- Na3NbO4 (sodium orthoniobate) (P2/c, #13): HSEsol mean atomic volume 11.8 A^3/atom; vs experimental value: Na3NbO4 (C2/m): volume = 12.25 Å³/atom (300 K, diffraction)
- LiMg2AlV4O8 (I4/mmm, #139): r2SCAN+U mean atomic volume 9.6 A^3/atom
- Rb4Ag2H3I4F5(01-1) slab (P1, #1): r2SCAN+rVV10 E_surf 0.25 J/m^2
- Al16P8I13Br11 (P1, #1): PBE0 calculated energy gap 3.79 eV
- ZnGa2SnAs4 (I-42m, #121): r2SCAN shear modulus 41 GPa, tensile modulus 102 GPa
- stannite-type Cu2ZnSiTe4: PBEsol net spin moment 0.00 μ_B/atom
- Lu2AgGa (Fm-3m, #225): r2SCAN D_calc 10.13 g/cc, formation energy with respect to competing phases 12 meV atom⁻¹, energy of cohesion 4.08 eV per atom, N(E_F) 0.44 per eV per atom
- CsGdO2 (P6_3/mmc, #194): r2SCAN net spin moment 0.00 μ_B/atom